Compound & Symmetry & System & Method & Remark & Result & measured \\
\hline
Zn$_2$BeSTe$_2$ (10-10) surface & #186 & thickness t = 3.5 Å & MACE-MPA-0 (machine-learned potential) & - & surface formation energy 0.2 J/m^2 & - \\
BiGaO$_4$ & #65 & - & SCAN & doubtful: it includes the strain energy of another functional's geometry & formation energy -1.3 eV atom⁻¹ & - \\
SrCuPtGe2 & I-4m2 & (100) surface, 8.6 Å film & DFT (r2SCAN) & - & electronic DOS in a window of about ±0.2 eV centered on the Fermi energy 0.417 states/eV per atom & - \\
TiMo3Se5Te3 & P1 & neutral Se interstitial, 24-atom cell & r²SCAN+rVV10 & - & electronic DOS in a window of about ±0.4 eV centered on the Fermi energy 0.348 states/eV per atom & - \\
TiFePd4 & Cmmm & neutral Pd-on-Fe antisite, 36-atom cell, from the pure elements & MACE-MPA-0 (machine-learned potential) & - & defect formation energy -0.7 eV & - \\
Co5PdCu2O2 & I4/mmm & - & SevenNet-0 (machine-learned potential) & doubtful: it relaxed to a cell whose proportions differ from the given one's by over 8% & atomic volume 10 Å3/atom & - \\
KLiZnTe2 & C2/m & (100) surface, 12.0 Å film & hybrid DFT (HSE06) & - & ionisation energy 4.6 eV & - \\
PtSrO$_3$ (110) surface & #63 & thickness t = 9.2 Å & BEEF-vdW & doubtful: it includes the strain energy of another functional's geometry & surface formation energy 1.4 J/m^2 & - \\
TlNaO & #59 & Pb$_\text{Tl}$ center, 1 of 8 replaced & DFT-LDA & doubtful: the moment doesn't fit the electron count, so bands are partly filled on this k-mesh & total magnetization of the cell 0.555 μ_B; maximum spin magnetic moment on a single atom 0.253 μ_B & - \\
L12 Cu$_3$Pd & #221 & - & SG4 & - & electronic DOS in a window of about ±0.4 eV centered on the Fermi energy 0.404 states/eV per atom & - \\
AlSbSe4 & C2/m & neutral Sb-on-Se antisite (next to 1 Al and 2 Sb), 36-atom cell & rVV10 & - & electronic DOS in a window of about ±0.4 eV centered on the Fermi energy 0.365 states/eV per atom & - \\
Al$_5$NiHf & #123 & Zr$_\text{Hf}$ center, 1 of 4 replaced & hybrid DFT (HSE06) & doubtful: it includes the strain energy of another functional's geometry & substitution energy E$_{sub}$ -0.5 eV & - \\
Sn$_4$ZrS$_2$Se$_8$ & #156 & v$_\text{Sn}^{0}$ center (site 4 of 4), 45-atom supercell, referenced to the pure elements & DFT (PBEsol) & doubtful: it includes the strain energy of another functional's geometry & defect formation energy 4.5 eV & - \\
HfSeTe & - & neutral Hf vacancy (next to 4 Se and 2 Te) in a sheet, 27-atom cell & DFT (PBEsol) & - & electronic DOS in a window of about ±0.4 eV centered on the Fermi energy 0.139 states/eV per atom & - \\
V$_2$TiSi$_6$ (001) surface & #21 & thickness t = 19.1 Å & r²SCAN+D3(BJ)-ATM & - & electronic DOS in a window of about ±0.2 eV centered on the Fermi energy 0.486 states/eV per atom & - \\
wurtzite-derived Mg$_2$PN$_3$ & - & Sb$_\text{Mg}$ center, doped with 12.5% antimony & DFT-LDA & - & total magnetization of the cell 0.999 μ_B; maximum spin magnetic moment on a single atom 0.245 μ_B & - \\
ZnIrY & #157 & - & DFT-LDA & - & electronic DOS in a window of about ±0.4 eV centered on the Fermi energy 0.473 states/eV per atom & - \\
BiScTe$_3$ & #160 & - & SOGGA & - & average electron effective mass 0.95 m_e & - \\
AgPd$_2$RhSc$_4$ (10-10) surface & #166 & thickness t = 4.0 Å & DFT (r2SCAN) & - & E$_{vac}$ − E$_F$ 3.2 eV & - \\
In$_2$Mg$_7$ (10-11) surface & #162 & thickness t = 8.1 Å & DFT (PBEsol) & - & electronic DOS in a window of about ±0.2 eV centered on the Fermi energy 0.435 states/eV per atom & - \\
alpha-copper(II) orthovanadate & #2 & C$_\text{O}$ center (site 2 of 4), 1 of 16 replaced & DFT (r2SCAN) & doubtful: the moment doesn't fit the electron count, so bands are partly filled on this k-mesh & calculated widest band gap in the vicinity of the Fermi level 0.322 eV; calculated energy gap between occupied and unoccupied states 0.052 eV & undoped Cu3V2O8 (P-1): band gap = 2.18 eV (powder, diffuse reflectance) \\
BeRbCl$_3$ & #36 & H$_\text{i}^{0}$ center, 30-atom supercell, referenced to the pure elements & hybrid DFT (HSE06) & doubtful: it includes the strain energy of another functional's geometry & defect formation energy 2.4 eV & - \\
Ti2Pt2Cu2InAl & P-4m2 & neutral Ti-on-Al antisite, 32-atom cell & DFT (PBEsol) & - & electronic DOS in a window of about ±0.4 eV centered on the Fermi energy 0.471 states/eV per atom & - \\
Pt$_3$Sc$_2$Mg$_2$ (11-20) surface & #166 & thickness t = 9.1 Å & DFT-LDA & doubtful: it includes the strain energy of another functional's geometry & surface formation energy 1.6 J/m^2 & - \\
ZnRu$_6$Ti$_5$ & #71 & Zn$_\text{Ti}^{0}$ center (site 1 of 3), 24-atom supercell & hybrid DFT (HSE06) & - & electronic DOS in a window of about ±0.4 eV centered on the Fermi energy 0.397 states/eV per atom & - \\
Ga$_4$ZnBa$_2$Ge$_3$ & #115 & Ge$_\text{Ga}^{0}$ center (site 3 of 3), 30-atom supercell & hybrid DFT (HSE06) & - & electronic DOS in a window of about ±0.4 eV centered on the Fermi energy 0.238 states/eV per atom & - \\
AlInScY & #216 & - & DFT (PBEsol) & doubtful & average Fermi velocity 3.144 10⁵ m/s & - \\
Ga$_4$P$_3$Sb (010) surface & #8 & thickness t = 5.9 Å & hybrid DFT (HSE06) & - & CBM depth below vacuum 4.7 eV & - \\
GaAl$_3$Ni$_2$Y$_2$ & #8 & - & hybrid DFT (HSE06) & - & polycrystalline longitudinal sound velocity 5.806 km/s; transverse elastic wave velocity in the polycrystal 3.400 km/s; θ$_D$^el 431.7 K & - \\
Sn$_4$ZnRu & #140 & Zn$_\text{Sn}^{0}$ center, 24-atom supercell & DFT (PBEsol) & doubtful & electronic DOS in a window of about ±0.4 eV centered on the Fermi energy 0.236 states/eV per atom & - \\
AuIn3 & Pmmn & (100) surface, 10.4 Å film & DFT (PBEsol) & - & E$_{vac}$ − E$_F$ 4.0 eV & - \\
YLaGe$_3$ & #15 & Lu$_\text{Y}$ center, 1 of 6 replaced & DFT (PBEsol) & - & electronic DOS in a window of about ±0.4 eV centered on the Fermi energy 0.514 states/eV per atom & - \\